compound	space group	case	method	remark	volume per atom [Å³ per atom]	experimental value
PbGe3Se8	No. 65	-	DFT-PBEsol	-	25	-
GeSi15	Amm2	+1.5% biaxial strain in the (010) plane	DFT-PBEsol	-	21	-
Sr2TiSnO6	No. 123	-	DFT (LDA)	-	12	-
WMo3C4	Pmm2	-	DFT-r2SCAN	-	10	-
antifluorite silver telluride	No. 225	-	PET-MAD-S 1.6 (machine-learned potential)	-	25	Ag2Te (P21/c): volume 22.56 Å³/atom (297 K, diffraction)
AlNO4	I-4	-	DFT-PBEsol	-	11	-
barium disilicide	No. 191	-	PBE+D3(BJ)	-	24	volume 26.87 Å³/atom (diffraction)
NbMo3N4	No. 187	P-6m2 chemical order, 12% hetero-pairs	DFT-r2SCAN	-	10	-
Cu15Al4	No. 123	+1.5% (001) biaxial strain	PET-OMat-S (machine-learned potential)	-	13	-
LiMgF2	No. 123	at a pressure of 10 GPa	DFT-PBEsol	-	11	-
Co3AlB	No. 221	-	DFT (LDA)	doubtful	10	-
Cs3RbClI3	No. 166	-2% (10-10) biaxial strain	MACE-MPA-0 (machine-learned potential)	-	45	-